DFT results

Formula  Space group  experiment  Method  Volume [Å³/atom]
Sr$_4$TeO$_3$  Pm$\bar{3}$m, No. 221  -  DFT (LDA)  22
antifluorite K$_2$O  Fm$\bar{3}$m, No. 225  volume = 22.22 Å³/atom (diffraction)  WC  21